Zn$_6$RhNiSr$_2$ (space group Fm$\bar{3}$m)
functional: r2SCAN meta-GGA
heat of formation: -0.3 eV/atom

Pt$_4$Ca$_3$Si$_4$ (space group Immm)
functional: r2SCAN meta-GGA
C$_{abs}$/V of a small sphere in water (400–700 nm): 26 μm²/μm³
C$_{abs}$/V of a small sphere in water (700–1350 nm): 6.1 μm²/μm³

Al$_3$RhTa$_2$ (space group P6$_3$/mmc)
functional: r2SCAN meta-GGA
Ta 5d partial density of states at the Fermi level per eV per Ta atom: 0.98
Rh 4d partial density of states at the Fermi level per eV per Rh atom: 0.70
Al 3p partial density of states at the Fermi level per eV per Al atom: 0.16

NaGeWO$_5$ (space group C2/c)
functional: r²SCAN+U
energy above the hull (EAH): 14 meV per atom
mass density: 5.87 g/cc

GaAuV$_2$ (space group P4/mmm)
functional: r2SCAN meta-GGA
per-atom electron population of the occupied Ga(4p) states: 2.7
centroid of the occupied Ga 4p PDOS (E$_F$ = 0): -3.50 eV

Bi$_3$AuPd$_6$ (space group C2/m)
functional: r2SCAN meta-GGA
mean Bader atomic volume of palladium: 17.9 Å3
mean Bader atomic volume of gold: 24.5 Å3
mean Bader atomic volume of bismuth: 22.2 Å3

CuNa$_6$F$_8$ (space group I4/mmm)
functional: HSE06 hybrid DFT
maximum absolute local magnetic moment on Cu (atomic-sphere integration): 0.83 Bohr magnetons

C$_{13}$H$_{11}$N$_3$O$_3$ (space group Pc)
functional: r²SCAN+rVV10
heat of formation: -0.1 eV/atom

β-K2Te2 (space group P63/mmc)
functional: r²SCAN+rVV10
bulk modulus B$_0$: 15 GPa

Zr$_4$SbN$_2$S (space group P$\bar{6}$m2)
functional: r2SCAN meta-GGA
abs(C$_Q$) for N: 0.042 MHz
position of the highest-frequency peak in the nitrogen NQR spectrum: 0.032 MHz
zz component of the S electric-field-gradient tensor in its principal axis system: 2.70 ×10²¹ V/m²
(V$_{xx}$ − V$_{yy}$)/V$_{zz}$ at the S site: 0.00
abs(C$_Q$) for S: 4.53 MHz
position of the highest-frequency peak in the sulfur NQR spectrum: 2.26 MHz

Tl$_4$Au$_3$Rb (space group P4/mmm)
functional: r2SCAN meta-GGA
heat of formation: -0.2 eV/atom

SnRu$_4$Sc$_3$ (space group R$\bar{3}$m)
functional: r2SCAN meta-GGA
C$_{abs}$/V of a small sphere in water (400–700 nm): 12 μm²/μm³
C$_{abs}$/V of a small sphere in water (700–1350 nm): 9.1 μm²/μm³

Ir$_2$Co$_8$Fe (space group C2/m)
functional: r2SCAN meta-GGA
closest Co–Co contact distance: 2.43 Å
Co–Ir nearest-neighbor distance: 2.51 Å
Fe–Co nearest-neighbor distance: 2.51 Å

Sr2AlPaO6 (space group P21/c)
functional: r²SCAN shifted to the HSE06 gap
n(0): 1.91
ε$_{inf}$: 3.64
index of refraction n for 589 nm light: 1.94
optical anisotropy Δn in the long-wavelength limit: 0.012
birefringence at 589 nm: 0.013
V$_d$: 48

Bi$_4$O$_9$B$_2$ (space group P2$_1$/c)
functional: r2SCAN meta-GGA
44 component of the elastic stiffness tensor in Voigt notation: 40.5 GPa
55 component of the elastic stiffness tensor in Voigt notation: 37.2 GPa
66 component of the elastic stiffness tensor in Voigt notation: 39.6 GPa
15 component of the elastic stiffness tensor in Voigt notation: -15.6 GPa
25 component of the elastic stiffness tensor in Voigt notation: 2.4 GPa
35 component of the elastic stiffness tensor in Voigt notation: -9.3 GPa

OsSr$_2$CsO$_5$ (space group Immm)
functional: r2SCAN meta-GGA
m$_e$*[100]: 0.83 mₑ
electron effective mass along the c axis: 7.3 mₑ
m$_e$* along b: 14 mₑ

Co$_4$CaP$_2$ (space group P4$_2$/mnm)
functional: r2SCAN meta-GGA
real part of the dielectric constant at a wavelength of 633 nm: -3.5
imaginary part of the dielectric function at 633 nm: 20

Cu$_6$CaSb$_4$ (space group P$\bar{6}$)
functional: r2SCAN meta-GGA
imaginary dielectric function ε$_2$ (interband only) at 0.5 eV: 141
imaginary dielectric function ε$_2$ (interband only) at 0.75 eV: 75
imaginary dielectric function ε$_2$ (interband only) at 1 eV: 42
imaginary dielectric function ε$_2$ (interband only) at 1.25 eV: 26
imaginary dielectric function ε$_2$ (interband only) at 1.5 eV: 21
imaginary dielectric function ε$_2$ (interband only) at 2 eV: 20

Sn$_3$AuNa$_2$ (space group P6$_3$/mmc)
functional: r2SCAN meta-GGA
Au 5d partial density of states at the Fermi level per eV per Au atom: 0.048
Sn 5s partial density of states at the Fermi level per eV per Sn atom: 0.045
Sn 5p partial density of states at the Fermi level per eV per Sn atom: 0.17

BiMgCa$_2$N (space group P4/mmm)
functional: r2SCAN meta-GGA
Ca 3d partial density of states at the Fermi level per eV per Ca atom: 0.006
Bi 6s partial density of states at the Fermi level per eV per Bi atom: 0.002
Bi 6p partial density of states at the Fermi level per eV per Bi atom: 0.039
N 2p partial density of states at the Fermi level per eV per N atom: 0.006

Rb2CeMnO4 (space group P2/m)
functional: HSE06 hybrid DFT
computed energy band gap: 2.9 eV

Bi$_2$DyO$_4$I (space group P4/mmm)
functional: r2SCAN meta-GGA
V/N: 18 Å^3/atom
expt.: volume 18.23 Å³/atom (diffraction)

MnCaOS (space group Cmc2$_1$)
functional: HSE06 hybrid DFT
computed energy band gap: 3.7 eV

Ni$_3$ZrSi$_2$ (space group P6/mmm)
functional: r2SCAN meta-GGA
zz component of the Zr electric-field-gradient tensor in its principal axis system: 1.79 ×10²¹ V/m²
(V$_{xx}$ − V$_{yy}$)/V$_{zz}$ at the Zr site: 0.00
abs(C$_Q$) for Zr: 7.60 MHz
position of the highest-frequency peak in the zirconium NQR spectrum: 2.28 MHz
zz component of the Ni electric-field-gradient tensor in its principal axis system: -0.71 ×10²¹ V/m²
(V$_{xx}$ − V$_{yy}$)/V$_{zz}$ at the Ni site: 0.80